At the M06-SX level, Ba2SrMg2As4 (C2/m, monoclinic) shows a theoretical band gap of 0.60 eV.
According to DFT-r2SCAN, Ca4ZnSe5 (R-3m, rhombohedral) has a theoretical band gap of 2.43 eV.
At the PBEsol+DMFT level, Lu2NiZn (Amm2) shows a theoretical band gap of 0.00 eV.
At the DFT-r2SCAN level, scheelite LuVO4 ((110) plane strained biaxially by +2.4%) shows an energy relative to the unstrained cell of 9.916 meV/atom and a mean in-plane stress, positive in tension of 5.777 GPa.
According to MACE-MPA-0+D3(BJ) (machine-learned potential), AlSeCl7 (P1, triclinic) (pressurized to 4 GPa) has a volume of 22.7 Å³ per atom. In experiments on AlSeCl7 (P1) at ambient pressure, the volume is 28.02 Å³/atom (diffraction).
At the DFT-r2SCAN level, scheelite-type BaMoO4 shows a volume of 16.8 Å³ per atom. Measurements on BaMoO4 (I41/a) find a volume of 16.67 Å³/atom (298 K, diffraction).
According to DFT (LDA), LaPtBN (P4/nmm, tetragonal) has a volume of 13.9 Å³ per atom.
At the DFT-r2SCAN level, Zn3S2Se (Imm2) (remark: without LO-TO splitting) shows a highest zone-center phonon frequency of 325 cm⁻¹.